Calculated properties

According to HSE06, Zr3NbC4 (Cmmm, No. 65) has a density of states within about 0.2 eV of the Fermi energy of 0.169 states/eV per atom.

According to CHGNet 0.3.0 (machine-learned potential), LiTlCl2 (Cmcm) (-1.5% biaxial strain in the (010) plane) has a strain-induced change in total energy of 0.643 meV/atom and an average in-plane normal stress (+ tensile, − compressive) of -0.262 GPa.

At the PBEsol+DMFT level, Cr2AlB2 MAB phase shows a largest paramagnetic-state d-shell local moment at long times of 0.230 μB, a maximum short-time (τ = 0) d-shell moment of 1.879 μB and a quasiparticle mass enhancement 1/Z of 1.296.

At the r²SCAN level, GeSi3C3Sn (Amm2, No. 38) shows an a-axis lattice constant of 3.346 Å, a b-axis lattice constant of 6.881 Å, a c of 9.744 Å, a ρ of 4.613 g/cm³ and a mean nearest-neighbour (NN) spacing of 1.974 Å.

According to HSE06, wolframite-type indium tantalate (under biaxial strain of +0.5% in the (001) plane) (remark: without LO-TO splitting) has an ω_max(Γ) of 825 cm⁻¹. Experimentally, unstrained InTaO4 (P2/c) has a highest zone-centre phonon of 829 cm⁻¹ (powder, Raman scattering).

At the AM05 level, ordered AlP0.5As0.25Sb0.25 (I-4, No. 82) shows an enthalpy of formation of -0.36 eV/atom.

According to HSE06, CsVSe3 (C2221, No. 20) has a theoretical band gap of 0.00 eV.

At the rigid-ion Morse (force field) level, SnGe2O6 (P-31m, No. 162) shows a lowest optical phonon frequency at Γ (imaginary shown as negative) of 188.2 cm⁻¹.